Calculations on RbGaSe2 in #122 with r²SCAN+rVV10 yield a volume of 29.5 Å³/atom.
With r²SCAN, we obtain for SrBi2O4 in #166 a volume of 19.6 Å³/atom.
With r²SCAN+rVV10, we obtain for CsH in Cmcm a volume of 28.2 Å³/atom. Experimentally, CsH (Fm-3m) has a volume of 32.40 Å³/atom (diffraction).
With r²SCAN, we obtain for Na2AgBi in #63 a volume of 27.4 Å³/atom.
With r²SCAN, we obtain for TbCr2Si2 in #139 a volume of 17.0 Å³/atom.
With r²SCAN+U, we obtain for Ar2LaMoF6 in #225 a volume of 17.4 Å³/atom.
With r²SCAN+U, we obtain for CoAuO2 in #166 (spin polarisation off) a volume of 11.0 Å³/atom.
With GGA-PBE, we obtain for ThBe2C2 in #70 a volume of 10.6 Å³/atom.
With r²SCAN+U, we obtain for KFeI4 in #88 a volume of 43.9 Å³/atom.
With r²SCAN, we obtain for Cs3RbSn4 in P21/m a volume of 48.1 Å³/atom.
With r²SCAN, we obtain for Cs5Pb3F15 in #160 a volume of 20.8 Å³/atom.
Calculations on CdPtF6 in #148 with GGA-PBE yield a volume of 15.1 Å³/atom. Experiment gives it a volume of 13.82 Å³/atom (diffraction).
Calculations on Ag2CoTe2 in Ibam with r²SCAN yield a volume of 21.8 Å³/atom.
Calculations on YIr3Si2 in #191 with r²SCAN yield a volume of 16.1 Å³/atom.
With HSE, we obtain for chromium(III) fluoride in #167 a volume of 12.5 Å³/atom.
Calculations on CsTeO3 in R3m with r²SCAN+rVV10 yield a volume of 17.3 Å³/atom.